- LaNiAs$_{2}$ (P4/nmm, No. 129): PET-OMat-S (machine-learned potential) E$_{f}$ -0.90 eV/atom
- ScNi8P2 (C2/m): PBEsol E$_{f}$ -0.56 eV/atom
- RhCoZnSn (F-43m): HSE06 (remark: doubtful: it includes the strain energy of another functional's geometry) E$_{f}$ -0.39 eV/atom
- Mg4Pd2Ag3 (P-3m1): r²SCAN+D3(BJ)-ATM E$_{f}$ -0.38 eV/atom
- Rb$_{2}$CuAuI$_{2}$Br$_{4}$ (Fmmm, No. 69): PBEsol E$_{f}$ -0.96 eV/atom
- YGaGe (P3m1, No. 156): LDA (remark: doubtful: it includes the strain energy of another functional's geometry) E$_{f}$ -0.72 eV/atom
- Ag$_{2}$NiGaF$_{8}$ (Cmmm, No. 65): r2SCAN E$_{f}$ -2.03 eV/atom
- CaMg5InGa (C2/c): AM05 (remark: doubtful: it includes the strain energy of another functional's geometry) E$_{f}$ -0.15 eV/atom
- ZrTeSe$_{4}$ (C2/m, No. 12): rVV10 E$_{f}$ -0.63 eV/atom
- Ba$_{2}$PdTe (Imma, No. 74): PET-OMAD-S+D3(BJ) (machine-learned potential) E$_{f}$ -0.93 eV/atom
- CrPS$_{3}$Te (C2/m, No. 12): r²SCAN+rVV10 E$_{f}$ -0.54 eV/atom
- BaPt$_{2}$GeBi (P2$_{1}$/m, No. 11): HSE06 (remark: doubtful: it includes the strain energy of another functional's geometry) E$_{f}$ -0.80 eV/atom
- Bi$_{2}$Se$_{2}$Te (Immm, No. 71): r²SCAN+rVV10 E$_{f}$ -0.28 eV/atom [experimental value: Bi2Se2Te (R-3m): formation enthalpy -128 kJ/mol]
- Mg$_{6}$YSc$_{3}$Co$_{4}$ (Cm, No. 8): r²SCAN+rVV10 E$_{f}$ -0.06 eV/atom
- W4Ni9 (R-3m): GAM (remark: doubtful: it includes the strain energy of another functional's geometry) E$_{f}$ 0.06 eV/atom
- Pd6Ni2AgSn3 (C2/m): TM (remark: doubtful: it includes the strain energy of another functional's geometry) E$_{f}$ -0.43 eV/atom
- K$_{2}$TaBr$_{4}$I$_{2}$ (I4/mmm, No. 139): r2SCAN E$_{f}$ -1.43 eV/atom
- ordered ZrRhSb$_{0.75}$As$_{0.25}$ (P$\bar{4}$3m, No. 215): r2SCAN E$_{f}$ -1.13 eV/atom
- TaVWSi$_{6}$ (Fmm2, No. 42): PET-OMAD-S (machine-learned potential) E$_{f}$ -0.48 eV/atom
- Fe$_{3}$Sn (P6$_{3}$/mmc, No. 194): PET-OMat-S (machine-learned potential) E$_{f}$ 0.03 eV/atom
- MnPt$_{2}$Al (P4/mmm, No. 123): r2SCAN (remark: not the ground state) E$_{f}$ -0.92 eV/atom
- SrAg$_{2}$Te$_{2}$ (P$\bar{3}$m1, No. 164): r²SCAN+rVV10 E$_{f}$ -0.84 eV/atom
- V$_{2}$Ir$_{3}$Al (P4/mmm, No. 123): SevenNet-0 (machine-learned potential) E$_{f}$ -0.60 eV/atom
- ZrTiO4 (Pmn21): WC (remark: doubtful: it includes the strain energy of another functional's geometry) E$_{f}$ -3.20 eV/atom [experimental value: ZrTiO4 (alloy, Pbcn): formation enthalpy -2024 kJ/mol (298 K, oxide-melt solution calorimetry)]
- cadmium metastannate (Pnma, No. 62): PBEsol E$_{f}$ -1.48 eV/atom
- rubidium triiodide (Pnma, No. 62): LDA (remark: doubtful: it includes the strain energy of another functional's geometry) E$_{f}$ -1.15 eV/atom [experimental value: formation enthalpy -345 kJ/mol (orthorhombic)]
- MoVPt$_{2}$Se$_{8}$ (P2, No. 3), 2D form, 1-layer: r2SCAN (remark: doubtful: it includes the strain energy of another functional's geometry) E$_{f}$ -0.51 eV/atom
- Be$_{2}$ZnCd$_{2}$SSe$_{4}$ (Cm, No. 8): PBEsol E$_{f}$ -0.65 eV/atom
- ordered ZnGeTe$_{0.75}$Se$_{0.25}$ (P3m1, No. 156): MACE-MPA-0 (machine-learned potential) E$_{f}$ 0.02 eV/atom
- Zr6Ti3VAg2 (I4mm): PBEsol E$_{f}$ 0.01 eV/atom
- NbVS6 (P-1): vdW-DF2 (remark: doubtful: it includes the strain energy of another functional's geometry) E$_{f}$ -0.82 eV/atom
- AgBC$_{4}$PN$_{3}$ (R3m, No. 160): PBEsol E$_{f}$ 0.50 eV/atom